DD-PBE0 predicts that In2Bi2S5O (#1) ((010) biaxial strain, ε = -2.25%) has a calculated E_gap of 1.80 eV.

HISS gives ZnLa2Ca (#99) a calculated E_gap of 0.00 eV.

HSE06+D3(BJ) predicts that Pt3SnS8 (#164) has a calculated E_gap of 0.85 eV.

HSE06 gives BaSrHfS4 (P21/m) a calculated E_gap of 3.43 eV.

DD-RSH-CAM gives Ir3Rb2CsS6 (#8) ((001) biaxial strain, ε = +2%) a calculated E_gap of 2.69 eV.

r²SCAN+D3(BJ) predicts that KGaGe (P63/mmc) (on the lattice of KGaSi) has a calculated E_gap of 0.36 eV.

HSE06+D3(BJ) predicts that 1T-HfSe2 ((0001) biaxial strain, ε = -0.75%) has a calculated E_gap of 1.03 eV. When unstrained HfSe2 (CdI2 type, P-3m1) is measured, the band gap is 1.13 eV (indirect, optical absorption).

GW (G0W0 from PBEsol) predicts that zinc-blende CdS (F-43m) has a calculated E_gap of 1.86 eV. As measured, CdS (F-43m) has a band gap of 2.42 eV (sphalerite, 298 K).

LDA predicts that Cu3Te2 (#164) has a calculated E_gap of 0.00 eV.

DD-RSH-CAM predicts that Ti2SrBaO6 (#225) has a calculated E_gap of 4.25 eV. In the lab, Ba0.5Sr0.5TiO3 (alloy, Pm-3m) shows an optical gap of 3.2 eV (film, spin-coated at 8000 rpm on Si(100), annealed 850 C, reflectance Tauc plot).

HISS predicts that InYGe2O7 (#5) ((001) biaxial strain, ε = -1%) has a calculated E_gap of 5.88 eV.

HSE06 gives ZrHfCa2SbP3 (#6) (at p = 2 GPa) a calculated E_gap of 0.00 eV.

rev-vdW-DF2 gives BaAsF (#63) a calculated E_gap of 0.00 eV.

HSE06 gives SnCs2Br4I2 (#139) a calculated E_gap of 1.74 eV. In experiments on SnCs2Br4I2 (alloy, Fm-3m), the band gap is 1.63 eV (film, from diffuse reflectance spectra).

SCAN+rVV10 predicts that SnAg2SrSi (#107) (at the lattice parameters of SrMg2SnSi) has a calculated E_gap of 0.00 eV.

M06-SX gives BiBa2SbO6 (#12) (uniaxial [100] strain of +2%) a calculated E_gap of 3.15 eV.

sX-LDA gives ZnMg3O4 (#166) a calculated E_gap of 5.11 eV.

HSE06 predicts that Al3GaPAs3 (#38) ((001) biaxial strain, ε = -1.5%) has a calculated E_gap of 1.90 eV.

HSE06 predicts that Sc2Ge2S7 (#12) has a calculated E_gap of 1.44 eV.

HSE06 predicts that ScInAlN3 (P3m1) (-1.5% uniaxial strain along [1-100]) has a calculated E_gap of 2.82 eV.

LDA predicts that AlBaSr2 (#99) has a calculated E_gap of 0.00 eV.

HSE06 predicts that AlIn3As2Sb2 (#35) (uniaxial [010] strain of -0.5%) has a calculated E_gap of 0.55 eV.

PBEsol predicts that Sr2Cu (I4/mmm) (on the lattice of Sr2Au) has a calculated E_gap of 0.00 eV.

MGGAC predicts that Sb3Se2 (R-3m) (on the lattice of Sb3Te2) has a calculated E_gap of 0.00 eV.

HSE06 predicts that AuNaO2 (#12) has a calculated E_gap of 2.97 eV.

HSE06 gives CuBa2O2F2 (#139) (shear strain of +1.8% between the [110] and [001] directions) a calculated E_gap of 0.00 eV.

HSE06 predicts that SnSi7 (#8) ((001) biaxial strain, ε = +0.8%) has a calculated E_gap of 0.79 eV.

DD-PBE0 predicts that AlInN2 (#166) (at p = 7.5 GPa) has a calculated E_gap of 3.27 eV. Experimentally, Al0.5In0.5N (alloy, wurtzite, P63mc) has an optical gap of 2.56 eV (film, sputtered on sapphire, degenerate n-type 10^20-10^21 cm-3, Burstein-Moss shifted).

GAM predicts that In4TlI5 (#71) has a calculated E_gap of 1.72 eV.

HISS gives PtSrGe3 (#107) a calculated E_gap of 0.00 eV. In the lab, it shows a band gap of 0 eV (BaNiSn3 type, a metal, no gap).

DD-r²SCANH predicts that Rb3VSe4 (I-43m) has a calculated E_gap of 3.07 eV.

TPSSh gives CdF2 (#136) a calculated E_gap of 4.24 eV. Measurements on CdF2 (cubic fluorite, Fm-3m) find a band gap of 8.0 eV.